ilmenite-type ZnSiO3 [R-3], neutral Zn-on-Si antisite, 40-atom cell by DFT (PBE) => theoretical largest Eg near the Fermi energy 3.126 eV, theoretical HOMO-LUMO energy gap ΔEHL 0.265 eV
rhombohedral CdZnSe2 (cadmium zinc selenide) [R3m, #160], (11-20) surface plane, 4.1 Å film by DFT (PBEsol) => average distance from each atom to its closest neighbor 2.420 Å, distance between the top and bottom atomic planes of the slab 2.696 Å, minimum nearest-neighbour distance 2.365 Å
trigonal InAl2P3 (indium aluminum phosphide) [P3m1, #156], neutral indium-on-phosphorus antisite (next to 3 Al and 1 In), 24-atom cell, from the pure elements by SevenNet-0 (machine-learned potential) => formation energy E_f 2.55 eV
orthorhombic Al3BNP3 [Amm2, #38] by DFT (PBE) (remark: doubtful: it includes the strain energy of another functional's geometry) => enthalpy of formation -0.57 eV/atom
wurtzite CdS [P63mc], (10-10) surface, 10.7 Å film by DFT (LDA) (remark: doubtful: it includes the strain energy of another functional's geometry) => surface energy σ 0.47 J m⁻²
rhombohedral PbCdSeTe [R3m, #160] by LAK => direction-averaged hole mass mh (harmonic mean) 0.494 m0
rhombohedral GeBiSbTe4 [R3m, #160], two-dimensional structure, 2 layers by DFT (LDA) (remark: doubtful) => electron affinity (EA) 4.41 eV
rock-salt PbS [Fm-3m], (001) surface, 8.8 Å film by DFT (LDA) => average distance from each atom to its closest neighbor 2.831 Å, distance between the top and bottom atomic planes of the slab 5.679 Å, minimum nearest-neighbour distance 2.823 Å
rhombohedral ZrNbC2 (zirconium niobium carbide) [R-3m, #166], neutral carbon interstitial, 28-atom cell by LAK => DOS near EF (about ±0.4 eV) 0.246 states/eV per atom
VWSi4 [Cmmm] by DFT (PBEsol) => enthalpy of formation -0.49 eV/atom
monoclinic Ru2Cu3Al5 intermetallic [C2/m, #12], (100) surface plane, 12.1 Å film by DFT (PBEsol) => average distance from each atom to its closest neighbor 2.476 Å, distance between the top and bottom atomic planes of the slab 10.90 Å, minimum nearest-neighbour distance 2.385 Å
WSSe [R3m], sheet, 3 layers by HSE06@PBE => theoretical energy gap 0.75 eV [experimental value: WSSe (R3m): optical gap = 1.77 eV (film, 1 layer, 295 K, micro-photoluminescence peak)]
calcium dibromide (CaBr2), two-dimensional structure by PBE+D3(BJ) => theoretical largest Eg near the Fermi energy 5.135 eV, theoretical HOMO-LUMO energy gap ΔEHL 5.135 eV
In2PAs, film with its surfaces parallel to the (11-20) planes, about 10 Å thick ({110} on the underlying cubic axes), with Al for the outermost In by DFT (PBEsol) => DOS near EF (about ±0.2 eV) 0.468 states/eV per atom
Zr2HfSnTe8 [P2/m], sheet, 1 layer by PBE+D3(BJ) => DOS near EF (about ±0.2 eV) 0.294 states/eV per atom
monoclinic SnSiO4 [C2, #5] by DFT (PBEsol) => enthalpy of formation -1.92 eV/atom